Simulation summary

According to DFT-PBEsol, RuPdGeSi [#31] has an atomic volume of 14.4 Å³ per atom. At the rev-vdW-DF2 level, MgSnSeTe [#187] (P = 0.5 GPa) shows an atomic volume of 35.2 Å³ per atom. According to MACE-MPA-0 (machine-learned potential), MgZn<sub>4</sub>S<sub>4</sub>Se [#160] (uniaxially strained by +4.5% along [0001]) has an atomic volume of 22.1 Å³ per atom. At the DFT-PBEsol level, BaPO<sub>3</sub> [#14] (uniaxially strained by +3% along [100]) shows a m<sub>h</sub>* (harmonic average over directions) of 3.140 mₑ, an E<sub>strained</sub> − E<sub>unstrained</sub> of 1.851 meV per atom and a uniaxial stress σ (positive in tension) of 1.209 GPa. According to PET-OMAD-S (machine-learned potential), hafnium silicate (HfSiO<sub>4</sub>) [#65] ((001) biaxial strain, ε = -1%) has an E<sub>strained</sub> − E<sub>unstrained</sub> of 3.056 meV per atom and an avg. in-plane stress (+ = tension) of -4.889 GPa. At the DFT (r2SCAN) level, intermetallic MgMn<sub>6</sub>Sn<sub>6</sub> [#191] ((0001) biaxial strain, ε = +2%) shows an electronic density of states near the Fermi level (within about 0.4 eV) of 0.566 states/eV per atom, a spin polarisation in the vicinity of the Fermi level of -23.47 % and a maximum atom-resolved spin moment of 3.079 μB. When unstrained MgMn6Sn6 (P6/mmm) is measured, the ordered moment is 2.32 μB (powder, for Mn, 2 K, neutron diffraction). According to MACE-MPA-0 (machine-learned potential), GaBAs<sub>2</sub> [#160] (remark: without LO-TO splitting) has a highest optical phonon frequency at Γ of 383 cm^-1. At the revTPSS level, ZnSn<sub>2</sub>O<sub>5</sub> (zinc tin oxide) [#63] shows a CBM effective mass of 0.20 mₑ. At the DFT-PBE level, Ba<sub>2</sub>TiRuO<sub>6</sub> (barium titanium ruthenium oxide) [#225] shows a density of 6.632 g/cm³, a nearest-neighbor distance averaged over all atoms of 2.171 Å, a unit cell dimension a of 8.043 Å and a ⟨d⟩ from the Ba site to its 12 NNs of 2.844 Å. According to vdW-DF-C09, Ti<sub>2</sub>IrPtSi<sub>4</sub> (titanium iridium platinum silicide) [#6] has an electronic density of states near the Fermi level (within about 0.2 eV) of 0.443 states/eV per atom. According to PBE+U, EuW2Fe10 [Immm] has a magnetic moment per atom of 0.88 μ_B/atom. According to hybrid DFT (HSE06), Li4SnCO6 [C2] (at 16 GPa) has a computed minimum direct energy gap of 5.811 eV.